Calculated properties

* Ta2O5 [Pmmn], -1% biaxial strain in the (001) plane: PBE lattice parameter along the a axis 3.831 angstrom, lattice constant b 12.99 angstrom, length of lattice vector c 3.930 angstrom, mass density 7.502 g/cm3, mean nearest-neighbour distance 1.901 angstrom, distance from tantalum to the closest atom in its first coordination shell 1.857 angstrom [lab value: unstrained Ta2O5 (phase not stated): density 8.2 g/cm³ (given as specific gravity)]
* ordered AlTe0.25Se0.25S0.5 [P3m1]: PBE+D3(BJ) effective mass of electrons 0.61 m_0
* BiSbTe3, isolated sheet, +3.2% biaxial strain in its plane: r2SCAN+rVV10 electron affinity χ 4.72 eV
* hafnium zirconium vanadium oxide Hf2ZrV2O10 [R3m]: PBEsol formation energy -2.99 eV/atom
* AgAlB4C4 [P2/m]: PET-MAD-S 1.6 (machine-learned potential) formation energy -0.01 eV/atom
* cobalt nickel silicide Co3Ni2Si10 [R-3m]: optB88-vdW N(E) within ~0.4 eV of E_F 0.239 states/eV per atom
* face-centered cubic Cu, +1.6% uniaxial strain along [111]: EAM (force field) ΔE vs. the undeformed cell 1.789 meV per atom, axial stress under uniaxial loading (tensile positive) 3.025 GPa
* Ta3AlC2 MAX phase: optB88-vdW computed electronic band gap 0.00 eV
* ordered Hf1.5Zr1.5Al3C5 [P3m1], +3% biaxial strain in the (11-20) plane: PET-OMAD-S (machine-learned potential) ΔE vs. the undeformed cell 25.55 meV per atom, average in-plane stress (σ_xx + σ_yy)/2 (tensile > 0) 11.05 GPa
* marcasite-type RuP2 [Pnnm], +3% uniaxial strain along [100]: PBEsol ΔE vs. the undeformed cell 12.61 meV per atom, axial stress under uniaxial loading (tensile positive) 9.665 GPa
* ordered Na0.5Li0.5TaSe3 [Cmmm]: MACE-MPA-0 (machine-learned potential) Hill-averaged shear modulus G_H 25.61 GPa, VRH-averaged elastic modulus E 67.61 GPa, Poisson's ratio (Hill) 0.320, longitudinal sound speed in the polycrystalline material 4.023 km/s, S-wave velocity of the polycrystalline material 2.070 km/s, Θ_D (elastic) 239.1 K
* CdBe4SSe4 [Imm2]: PBEsol computed E_g (direct) 2.823 eV
* wurtzite ZnS: PBE0 computed E_g (direct) 3.986 eV [lab value: band gap 3.91 eV (2H, 2 K, gap at Gamma)]
* GaAlNP [R3m], at 10 GPa: r²SCAN (remark: without LO-TO splitting) maximum zone-center phonon frequency (no LO-TO splitting) 600 cm⁻¹
* niobium oxide NbO2 [C2/m], +2.25% biaxial strain in the (001) plane: PBEsol (remark: doubtful: the average over energy may be far from the value at the Fermi level itself, and can even change the other way) N(E) within ~0.4 eV of E_F 0.314 states/eV per atom
* intermetallic MgEu [Pm-3m], -2% uniaxial strain along [001]: PBE lowest q = 0 optical phonon frequency ν_opt (minus sign if imaginary) 177.6 cm⁻¹
* Pt3Ni3Ge2Si [Pm], -4.5% biaxial strain in the (001) plane, other dimensions held: PET-OMat-S (machine-learned potential) ΔE vs. the undeformed cell 75.16 meV per atom, average in-plane stress (σ_xx + σ_yy)/2 (tensile > 0) -22.15 GPa
* ordered Mg0.75Zn0.25O [Cmmm], -2.4% uniaxial strain along [010]: PBE lowest q = 0 optical phonon frequency ν_opt (minus sign if imaginary) 138.6 cm⁻¹
* NaCl-type GaN: r²SCAN computed E_g (direct) 3.386 eV [lab value: GaN (2H, P63mc): band gap 3.44 eV (direct)]
* CoNi3Ge4 [Pm]: MACE-MPA-0 (machine-learned potential) average volume per atom 13.6 A^3/atom
* gamma-TiH [P42/mmc], -1.2% biaxial strain in the (001) plane: PBEsol (remark: without LO-TO splitting) maximum zone-center phonon frequency (no LO-TO splitting) 1483 cm⁻¹
* cubic perovskite SrCoO3, -1% biaxial strain in the (001) plane: PBEsol average volume per atom 10.7 A^3/atom [lab value: unstrained SrCoO3 (Pm-3m): volume 11.23 Å³/atom (diffraction)]
* Pt7NiGe3Si5 [Pm], +2.4% biaxial strain in the (001) plane: PBEsol average volume per atom 15.4 A^3/atom
* Cs3K2Cl5 [P4/mmm], on the lattice of Cs3Rb2Cl5: HSE06@PBE computed electronic band gap 5.97 eV
* TiTaWVC2 [Pm], +2.25% uniaxial strain along [100], other dimensions held: r²SCAN mean nearest-neighbour distance 2.113 angstrom, distance from vanadium to the closest atom in its first coordination shell 2.071 angstrom, longest V–X distance (X = first-shell neighbor) 2.125 angstrom
* Li3Bi [P63/mmc], +0.8% uniaxial strain along [11-20]: PBEsol length of lattice vector c 8.426 angstrom, mass density 4.621 g/cm3, mean nearest-neighbour distance 2.738 angstrom, distance from lithium to the closest atom in its first coordination shell 2.738 angstrom, longest Li–X distance (X = first-shell neighbor) 3.122 angstrom, average lateral strain -0.090 % [lab value: unstrained Li3Bi (Fm-3m): density 5.06 g/cm³]
* tin beryllium selenide SnBeSe2 [R-3m]: PBEsol formation energy -0.30 eV/atom
* paraelectric SbSI [Pnma], -1.2% uniaxial strain along [010]: r2SCAN+D3(BJ) (remark: doubtful: the result may have an error that comes from the set-up or the analysis) effective mass of electrons 0.37 m_0
* Bi2SbGaTe6 [Cm], +1.5% biaxial strain in the (100) plane: r2SCAN+rVV10 (remark: doubtful) N(E) within ~0.2 eV of E_F 0.084 states/eV per atom
* tin lead germanide SnPbGe2 [R3m]: PBEsol formation energy 0.16 eV/atom
* ordered In0.5Al0.5N [R-3m], -0.5% biaxial strain in the (0001) plane: WC ΔE vs. the undeformed cell 0.934 meV per atom, average in-plane stress (σ_xx + σ_yy)/2 (tensile > 0) -2.566 GPa
* lead selenide PbSe [Cmcm], +1.2% uniaxial strain along [100]: rev-vdW-DF2 lowest q = 0 optical phonon frequency ν_opt (minus sign if imaginary) 28.52 cm⁻¹